Calculated properties

Within GGA-PBEsol, polar orthorhombic zirconia (-1.5% biaxial strain in the (001) plane) is found to have a volume of 11 Å³ per atom. In the lab, unstrained ZrO2 (Pca21) shows a volume of 11.28 Å³/atom (diffraction). HfNbC2 [P-6m2] was studied in GGA-PBEsol, where its volume equals 12 Å³ per atom. rhombohedral AlGaAsSb [R3m, no. 160] was studied in GGA-PBEsol, where its volume equals 26 Å³ per atom. Within B3LYP, tetragonal potassium tetrabromoplatinate(II) [P4/mmm, no. 123] (+1.6% biaxial strain in the (001) plane) is found to have a calculated band gap of 3.1 eV.